Calculated properties

We ran r²SCAN on BaSeO₄ (barium selenate) [Pnma] and found that its formation energy is -1.88 eV per atom. When BaSeO4 (Pnma) is measured, the formation enthalpy is -1168 kJ/mol (powder, 298 K, precipitation calorimetry). When AgInP₂Se₆ (2L) is calculated with r2SCAN+rVV10, the normal stiffness is 43.6 GPa/nm, the shear stiffness is 16.9 GPa/nm and the gap between the layers' outermost nuclei is 3.19 Å. We ran r2SCAN+rVV10 with HSE06 band edges on P42/mnm IrO2(100) on Cmc21 ZrGeTe4(010) (remark: this method failed a lab check: a barrier's change between two metals on one substrate) and found that its electron barrier is 0.571 eV and its hole barrier is 0.0669 eV. When the cubic La₂O₃ (110)/cubic AgCl (110) interface is calculated with r2SCAN+rVV10, the work of separation is 1.11 J/m², the shortest distance across is 2.16 Å and the interface dipole is -2.92 eV. When Hf₂GaC [P6₃/mmc] is calculated with r²SCAN, the density is 11.24 g/cm³, the energy above competing phases is 20 meV/atom, the cohesive energy is 6.64 eV/atom and the states at Fermi level is 0.25 per eV per atom. When the orthorhombic Au₂O₃ (010)/trigonal SiO₂ (101̄0) interface is calculated with r2SCAN+rVV10, the shortest distance across is 1.67 Å. We ran r2SCAN+rVV10 with HSE06 band edges on monoclinic SrBiO₃ (010) with a cubic YP (100) overlayer (remark: this method failed a lab check: a barrier's change between two metals on one substrate) and found that its electron barrier is -0.149 eV and its hole barrier is 1.24 eV. We ran r2SCAN+rVV10 with HSE06 band edges on the hexagonal MgTe (112̄0)/rhombohedral Sr₃P₂O₈ (011̄2) interface and found that its valence offset (film less substrate) is 2.41 eV and its conduction offset (film less substrate) is -2.01 eV. When P6/mmm LaGa2(10-11) on Pm-3m CoAl(110) is calculated with r2SCAN+rVV10, the work of separation is 2.60 J/m², the shortest distance across is 2.33 Å and the contact potential is -1.31 eV. When the hexagonal MoSe₂ (0001)/trigonal ZrSe₂ (0001) interface is calculated with r2SCAN+rVV10, the work of separation is 0.290 J/m², the shortest distance across is 3.42 Å and the interface dipole is -0.148 eV. When the tetragonal K₂HgO₂ (001)/tetragonal SrMoO₄ (001) interface is calculated with r2SCAN+rVV10, the work of separation is 0.505 J/m², the shortest distance across is 2.67 Å and the interface dipole is -2.36 eV. When the cubic SrMg (111)/monoclinic InGa₃N₄ (010) [wurtzite (11-20)] interface is calculated with r2SCAN+rVV10 (remark: this method failed a lab check: work of separation), the work of separation is 2.08 J/m².